Within LDA, VAg₃ (No. 139) (remark: not the ground state) is found to have a V/N of 15.6 Å3/atom.
When C15H10O2 (P-1) is measured, the volume is 9.78 Å³/atom (296 K, diffraction). Within r2SCAN+D3(BJ)-ATM, C₁₅H₁₀O₂ (No. 2) is found to have a V/N of 9.4 Å3/atom.
Within PET-OMAD-S (machine-learned potential), Cu6Sn (R-3m) is found to have a V/N of 12.8 Å3/atom.
Within r²SCAN, Sr₂YBiO₂Te₃ (No. 8) (biaxially strained by -1.2% in the (001) plane) is found to have a V/N of 27.6 Å3/atom.
Mg3YLu2Pd2Au (Amm2) was studied in PBEsol, where its V/N equals 20.8 Å3/atom.
Within PBEsol, Y₃AuIn₅ (No. 189) is found to have a V/N of 23.8 Å3/atom.
Mg₆Rh₄ZnCdSi₄ (No. 8) was studied in PBEsol, where its V/N equals 16.2 Å3/atom.
As measured, C18H8N4O2 (C2/m) at ambient pressure has a volume of 10.04 Å³/atom (296 K, diffraction). Within HSE06+D3, C₁₈H₈N₄O₂ (No. 12) (at 2 GPa) is found to have a V/N of 9.0 Å3/atom.
Within HSE06, Ag₂CuIn₂ (No. 139) is found to have a V/N of 19.3 Å3/atom.
Hf4AuZnC2 (P-6m2) was studied in TM, where its V/N equals 16.0 Å3/atom.
Ni3CuInBi (P-6m2) was studied in PET-OMat-S (machine-learned potential), where its V/N equals 15.3 Å3/atom.
Within r²SCAN, titanium trialuminide (No. 225) is found to have a V/N of 15.9 Å3/atom.
YB (No. 63) was studied in r²SCAN, where its V/N equals 18.5 Å3/atom.
Within PBEsol, Ba₄AsI₅ (No. 71) is found to have a V/N of 44.7 Å3/atom.
YSc2InC (P4/mmm) was studied in SevenNet-0 (machine-learned potential), where its V/N equals 20.6 Å3/atom.
Within HSE06, CuAuInAlTe₄ (No. 82) (biaxially strained by -1.6% in the (110) plane) is found to have a V/N of 29.7 Å3/atom.
Si5CSn4 (R3m) (at 1.5 GPa) was studied in PET-OMat-S (machine-learned potential), where its V/N equals 23.5 Å3/atom.
NaLaTi2O6 (P4/mmm) (+1% biaxial strain in the (100) plane) was studied in PET-OMAD-S (machine-learned potential), where its V/N equals 11.8 Å3/atom.
WPt₄S₇Se₃ (No. 156) was studied in r2SCAN+rVV10, where its V/N equals 19.7 Å3/atom.
Pt₄AuNi₅ (No. 123) was studied in r²SCAN (remark: doubtful), where its V/N equals 13.3 Å3/atom.
Within MACE-MPA-0 (machine-learned potential), Ba₂LuWO₆ (No. 123) (uniaxially strained by -2% along [100]) is found to have a V/N of 15.0 Å3/atom.
Fe₃Zn (No. 166) (non-spin-polarized) was studied in r²SCAN, where its V/N equals 10.7 Å3/atom.
Within PBEsol, Ti2RuRhCo2Al2 (P-4m2) is found to have a V/N of 12.9 Å3/atom.
Within r²SCAN, Sc3Ti5N8 (R-3m) is found to have a V/N of 10.1 Å3/atom.